DFT results

As measured, Ta4AlC3 (P63/mmc) has a shear modulus of 132 GPa (β, 413 MAX phase), a Young's modulus of 324 GPa and a Poisson's ratio of 0.23 (β). Calculations on Ta4AlC3 MAX phase with vdW-DF3-opt2 yield a modulus of elasticity in shear (isotropic) of 152 GPa, an isotropic modulus of elasticity E of 378 GPa, a polycrystalline Poisson's ratio ν of 0.243, an elastic tensor component C11 of 465 GPa, an elastic tensor component C12 of 137 GPa and an elastic tensor component C13 of 146 GPa.
In experiments on RhSe2 (Pa-3), a = 6.002 Å (pyrite). With r2SCAN+rVV10, we obtain for pyrite-type rhodium diselenide an a-axis length of 6.025 angstrom.
Experiment gives ZnSb (Pbca) a volume of 24.41 Å³/atom (diffraction). Calculations on CdSb-type zinc monoantimonide with DFT-PBEsol yield a mean atomic volume of 23.8 Å^3/atom.
With r2SCAN+rVV10 with independent particles and HSE06's gap, at long wavelengths, we obtain for orthorhombic cesium lead bromide (on the r2SCAN+rVV10 structure) a refr. index of 2.04 and a double refraction of 0.0444.
In the lab, TiSi2 (Fddd) shows a formation enthalpy of -42.9 kcal/mol (orthorhombic). With DFT-r2SCAN, we obtain for C54 TiSi2 (space group Fddd) an enthalpy of formation of -0.52 eV/atom.
As measured, OsS2 (Pa-3) has a = 5.63 Å (C2 (pyrite type), diffraction). With DFT-HSE06, we obtain for pyrite-type osmium disulfide (space group No. 205) an a-axis length of 5.601 angstrom.
Calculations on BaAg2SnS4 (space group No. 23) (on the r2SCAN structure) with r2SCAN0 yield a theoretical minimum vertical gap between the valence and conduction bands of 2.83 eV.
Measurements on ThO2 (Fm-3m) find a shear modulus of 100 GPa (fluorite), a Young's modulus of 261 GPa (polycrystal, 298 K, resonance), a Poisson's ratio of 0.284 (single crystal), a C11 of 367 GPa (fluorite, single crystal, 300 K, ultrasonic pulse-echo) and a C12 of 106 GPa (fluorite, single crystal, 300 K, ultrasonic pulse-echo). With optB88-vdW, we obtain for cubic thorium dioxide a modulus of elasticity in shear (isotropic) of 89.8 GPa, an isotropic modulus of elasticity E of 233 GPa, a polycrystalline Poisson's ratio ν of 0.299, an elastic tensor component C11 of 355 GPa, an elastic tensor component C12 of 112 GPa and an elastic tensor component C13 of 112 GPa.
Calculations on Rh2Si (space group Pnma) with vdW-DF2 yield a net magnetization of 0.00 μB/atom.
With HSE06+D3, we obtain for Gd(NO3)(OH)2 (space group No. 4) a theoretical E_gap of 5.74 eV.
Measurements on BaIrO3 (Pm-3m) find a volume of 13.79 Å³/atom (diffraction). Calculations on barium iridate (BaIrO3) (space group No. 221) with HSEsol yield a mean atomic volume of 12.5 Å^3/atom.
When MgSiP2 (I-42d) is measured, a = 5.718 Å (chalcopyrite, 298 K). With HSE06+D3, we obtain for chalcopyrite magnesium silicon phosphide an a-axis length of 5.666 angstrom and a unit-cell parameter c of 9.989 angstrom.
When Tl2Te3 (C2/c) is measured, the band gap is 0.7 eV. Calculations on dithallium tritelluride (Tl2Te3) (space group No. 9) with r2SCAN0 yield a theoretical minimum vertical gap between the valence and conduction bands of 2.08 eV.
Experimentally, YbPO4 (I41/amd) has a highest zone-centre phonon of 1065 cm⁻¹ (295 K, micro-Raman). With DFT-PBE, we obtain for YbPO4 (space group I41/amd) (remark: without LO-TO splitting) a top zone-centre optical mode of 1002 cm⁻¹.
Experimentally, RuAl (Pm-3m) has a bulk modulus of 208 GPa. Calculations on B2 ruthenium aluminide with r2SCANh yield a B0 of 230 GPa.
Experiment gives InBr3 (C2/m) a = 6.646, b = 11.641, c = 6.633 Å (diffraction, on the paper's own axes). With optB88-vdW, we obtain for indium(III) bromide (InBr3) (space group No. 12) an a-axis length of 6.792 angstrom, a cell parameter along the b axis of 11.758 angstrom, a unit-cell parameter c of 6.705 angstrom and a β angle of 109.27 degrees.
In experiments on CuBr (F-43m), the zone-centre LO phonon is 169 cm⁻¹ (from spacing of broad-band emission structure, low temperature, luminescence phonon structure). With r2SCAN+D4, we obtain for zinc-blende copper(I) bromide an ω_max(Γ) with LO-TO splitting of 163 cm⁻¹ and a LO phonon frequency at Γ of 163 cm⁻¹.
In the lab, Cu3SbSe4 (I-42m) shows a shear modulus of 19 GPa (298 K), a Young's modulus of 53 GPa (298 K) and a Poisson's ratio of 0.3 (polycrystal, 96.6% dense, 295 K, from measured sound velocities). With PBE0, we obtain for Cu3SbSe4 (space group No. 121) a modulus of elasticity in shear (isotropic) of 26.0 GPa, an isotropic modulus of elasticity E of 68.2 GPa, a polycrystalline Poisson's ratio ν of 0.310, an elastic tensor component C11 of 80.5 GPa, an elastic tensor component C12 of 49.3 GPa and an elastic tensor component C13 of 49.4 GPa.
With RPBE, we obtain for YAu3 (space group Pmmn) an enthalpy of formation of -0.72 eV/atom.
Calculations on B19 TiPd (space group No. 51) with OFR2 yield an enthalpy of formation of -0.55 eV/atom.
With B3LYP, we obtain for chalcopyrite zinc tin phosphide (space group No. 122) a modulus of elasticity in shear (isotropic) of 42.0 GPa, an isotropic modulus of elasticity E of 103 GPa, a polycrystalline Poisson's ratio ν of 0.230, an elastic tensor component C11 of 102 GPa, an elastic tensor component C12 of 43.8 GPa and an elastic tensor component C13 of 44.4 GPa.
Experiment gives Sb2Se3 (Pnma) a = 11.781, b = 3.977, c = 11.631 Å (powder X-ray diffraction, on the paper's own axes). Calculations on orthorhombic antimony selenide (space group No. 62) with OFR2 yield an a-axis length of 12.005 angstrom, a cell parameter along the b axis of 3.974 angstrom and a unit-cell parameter c of 11.443 angstrom.
Experiment gives ZnCr2O4 (Fd-3m) a bulk modulus of 183.1 GPa (spinel). With HSE06+D3, we obtain for spinel zinc chromite a B0 of 209 GPa.
Calculations on Zr2Co (space group No. 140) with r2SCANh yield a spin moment at the Zr site of 0.06 Bohr magnetons and a spin moment at the Co site of 1.49 Bohr magnetons.
In experiments on CaSe (Fm-3m), the electronic permittivity is 5.1 (rock-salt). Calculations on rock-salt calcium selenide (space group No. 225) with PBE+D3 yield an ε∞ of 5.73.
In experiments on TlBr (Pm-3m), the refractive index is 2.418 (at 589 nm). Calculations on CsCl-type thallium bromide with DFT-PBE (remark: of the electrons alone, at long wavelengths) yield a refr. index of 2.39 and a double refraction of 0.000.
With MS2, we obtain for Ba2YGaTe5 (space group No. 36) an enthalpy of formation of -1.40 eV/atom.
In the lab, CoTiO3 (R-3) shows a volume of 10.27 Å³/atom (diffraction). Calculations on cobalt titanate (CoTiO3) (space group No. 148) with vdW-DF-cx yield a mean atomic volume of 10.0 Å^3/atom.
In the lab, CuCl2 (C2/m) shows a volume of 21.92 Å³/atom (diffraction). With DFT (LDA), we obtain for tolbachite (copper(II) chloride) a mean atomic volume of 19.2 Å^3/atom.
When GdRh2Si2 (I4/mmm) is measured, a = 4.042, c = 9.986 Å (ThCr2Si2-type tetragonal, powder X-ray diffraction). Calculations on GdRh2Si2 (space group I4/mmm) with DFT-HSE06 yield an a-axis length of 4.038 angstrom and a unit-cell parameter c of 9.999 angstrom.
Experimentally, SrO (Fm-3m) has a smallest direct gap of 5.79 eV (NaCl type, single crystal, 2 K, direct gap at X point). With LC-ωPBE, we obtain for rock-salt SrO (space group Fm-3m) (on the r2SCAN structure) a theoretical minimum vertical gap between the valence and conduction bands of 10.35 eV.
Calculations on CsSbS2 (space group No. 14) (on the r2SCAN+rVV10 structure) with DD-RSH-CAM with spin-orbit coupling yield a theoretical E_gap of 3.21 eV.